HSE06 hybrid DFT predicts that rock-salt YN (Fm-3m) (+1% biaxial strain in the (001) plane) has a calculated smallest direct gap of 1.547 eV, an energy relative to the unstrained cell of 3.291 meV/atom and a mean in-plane stress, positive in tension of 3.535 GPa. Experimentally, unstrained YN (Fm-3m) has a smallest direct gap of 1.45 eV (powder, optical absorption edge).
MVS predicts that Sn3S2Se4 (P3m1) has a calculated smallest direct gap of 1.591 eV.
DSH predicts that GaAl2N3 (C222) has a calculated smallest direct gap of 5.192 eV. Measurements on GaAl2N3 (alloy, P63mc) find a band gap of 4.87 eV (film, optical transmittance and reflectance).
HSE06+D3(BJ) predicts that ZrSn3S7Se (P3m1) (+1.12% shear, axes [11-20] and [1-100]) has a calculated smallest direct gap of 1.770 eV, an energy relative to the unstrained cell of 0.469 meV/atom and a shear stress of 0.609 GPa.
DD-r2SCANH gives TlInCd2F4Cl2 (I4mm) (at p = 4 GPa) a calculated smallest direct gap of 4.257 eV.
B3LYP gives InGa4As4Sb (Imm2) a calculated smallest direct gap of 0.831 eV.
HSE06 hybrid DFT predicts that CsKS (R-3m) (at the lattice parameters of CsRbS) has a calculated smallest direct gap of 3.065 eV.
evGW@r2SCAN predicts that NaAlAsH (P63mc) (uniaxial [11-20] strain of +2%) has a calculated smallest direct gap of 3.982 eV.